crystal, space group, case, theory, remark, result, measured
triclinic HfSnSi2O8, "P-1, #2", -, DFT-PBEsol, -, volume per atom 10 Å3/atom, -
monoclinic LuLa3O6, "Cm, #8", -, DFT (r2SCAN), -, electron effective mass m* 1.63 m₀, -
rutile tin(IV) oxide(100), "P4_2/mnm, #136", 11.9-Å-thick slab, DFT-PBEsol, -, ionization potential (IP) 8.1 eV, SnO2 (P42/mnm): ionisation energy = 7.9 eV
Mo2S2SeTe, -, "Fe_Mo (next to 3 S, 2 Se and 1 Te) in a sheet, 12.5% Fe doping", DFT-PBEsol, doubtful, CBM depth below vacuum 4.0 eV, -
Pt4Se3STe4, -, 2D sheet, DFT-PBE, doubtful, CBM depth below vacuum 4.8 eV, -
Mg2CdZnO4, R3m, -, MACE-MPA-0+D3(BJ) (machine-learned potential), -, elastic stiffness coefficient c44 68.19 GPa; ν (Hill average) 0.293; polycrystalline P-wave velocity 6.756 km s⁻¹; transverse acoustic velocity vT in polycrystalline form 3.653 km s⁻¹; θD from elastic constants 555.3 K, -
tausonite (strontium titanium trioxide), -, "La_Sr, 25% La doping", B3LYP, -, calculated largest energy gap near the Fermi level 3.380 eV; calculated E_LUMO − E_HOMO 0.000 eV, "undoped SrTiO3 (perovskite, Pm-3m): band gap = 3.25 eV (ellipsometry)"
tetragonal ZrTaCN, "P4/mmm, #123", -, DFT-PBEsol, -, volume per atom 11 Å3/atom, -
monoclinic Al9Nb2Ti, "C2/m, #12", -, r2SCAN+rVV10, -, electronic density of states near the Fermi level (within about 0.4 eV) 0.251 states/eV per atom, -
IrRh2Co3, P1, -, PET-OMat-S (machine-learned potential), -, volume per atom 13 Å3/atom, -
MoPt2-type Ni2V(010), -, 5.3-Å-thick slab, DFT (r2SCAN), -, electronic density of states near the Fermi level (within about 0.2 eV) 1.548 states/eV per atom, -
rhombohedral ZnGa2S4 (zinc gallium sulfide), "R-3m, #166", -, HSEsol, -, calculated electronic band gap 2.0 eV, -
tetragonal Cu2SrSb2(100), "P4/nmm, #129", 4.5-Å-thick slab, DFT-PBEsol, -, work function φ 3.9 eV, -
tetragonal CoFeCaAs2(100), "I-4m2, #119", 7.8-Å-thick slab, PW91, doubtful: it includes the strain energy of another functional's geometry, surface energy 1.3 J/m2, -
hexagonal Ga2TeSe, "P6_3mc, #186", -, r2SCAN+D3(BJ), -, length of lattice vector a 3.921 Å; c 16.53 Å; density ρ 5.223 g/cm³; nearest-neighbor distance averaged over all atoms 2.495 Å; mean spacing of neighbouring layers 8.263 Å, -
L12 PtNi3, "Pm-3m, #221", -, DFT-PBEsol, -, electronic density of states near the Fermi level (within about 0.2 eV) 1.627 states/eV per atom; near-EF spin polarization -64.31 %; largest on-site spin moment 0.679 μ_B, -
ZnPd, -, "(101)-oriented film, about 9 Å thick, with magnesium in place of the outermost zinc", DFT-PBE, -, work function φ 4.1 eV, -
Pb6S3Se2Te, C2/m, "(100) surface, 19.2 Å film", DFT-PBE, -, CBM depth below vacuum 4.0 eV, -
Cd3Se2Te, P3m1, -, DFT-PBEsol, -, length of lattice vector a 4.401 Å; c 21.59 Å, -
rutile MgF2, P42/mnm, "(001) surface, 7.7 Å film", DFT-PBE, -, CBM depth below vacuum 1.9 eV, -
zinc blende aluminium antimonide, -, -, DFT-PBEsol, -, volume per atom 29 Å3/atom, volume = 28.86 Å³/atom (diffraction)
monoclinic As2Te3 (diarsenic tritelluride), "C2/m, #12", "2D sheet, 3-layer slab", hybrid DFT (HSE06), "doubtful: the step to a band edge, which was taken from another method's bands, may not hold here", calculated electronic band gap 0.9 eV, "bulk As2Te3 (monoclinic, C2/m): band gap = 1.0 eV (0 K)"
rhombohedral GeIn2Te4, "R3m, #160", -, r2SCAN+rVV10, -, length of lattice vector a 4.207 Å; c 40.98 Å, -
HgZnF4, Cmmm, "(100) surface, 10.5 Å film", DFT (LDA), -, CBM depth below vacuum 6.6 eV, -